ordered LiScS0.5Te1.5 (space group C2, No. 5), on the lattice of Li2In2STe3; r²SCAN; average nearest-neighbor distance: 2.580 Å; mean distance between the scandium site and the 4 closest atoms: 2.699 Å
SiP (space group I4mm); GGA-PBEsol; V/N: 15.7 Å³/atom [observed: SiP (Cmc21): volume 20.64 Å³/atom (293 K, diffraction)]
KIrS2 (space group R-3m); GGA-PBEsol; computed direct band gap: 1.326 eV
Co2PtNiAlSi (space group I212121, No. 24), -1.5% biaxial strain in the (100) plane; GGA-PBEsol (remark: without LO-TO splitting); maximum zone-center phonon frequency (no LO-TO splitting): 447 cm^-1